First-principles data

## NpBi2 (Cmce)
GGA-PBEsol results
volume per atom: 28.6 Å3/atom

## Pt2PbSn (Fdd2)
r²SCAN results
volume per atom: 21.3 Å3/atom

## HfMoS3Te (P3m1)
r2SCAN+rVV10 results
volume per atom: 21.6 Å3/atom

## Cs2TiF2Br4 (C2/m)
LDA results
volume per atom: 28.3 Å3/atom

## Ba2ZnO3 (Immm), -1% uniaxial strain along [100]
GGA-PBEsol results
volume per atom: 17.1 Å3/atom
measured: unstrained Ba2ZnO3 (C2/c): volume 17.36 Å³/atom (diffraction)

## Pd2Au3In2 (C2/m)
HSE06 results
volume per atom: 17.7 Å3/atom

## CrNi (Pm-3m)
MACE-MPA-0 (machine-learned potential) results
volume per atom: 12.3 Å3/atom

## WHf3S4Se4 (R3m)
GGA-PBEsol results
volume per atom: 21.9 Å3/atom

## UCd2O5 (C2/c)
GGA-PBEsol results
volume per atom: 14.5 Å3/atom

## Ti5Ir (C2/m)
GGA-PBEsol results
volume per atom: 15.7 Å3/atom

## BaRhTeO6 (P312)
GGA-PBEsol results
volume per atom: 15.1 Å3/atom

## Sc3As2Se (P-3m1), +1.5% uniaxial strain along [11-20]
GGA-PBEsol results
volume per atom: 20.0 Å3/atom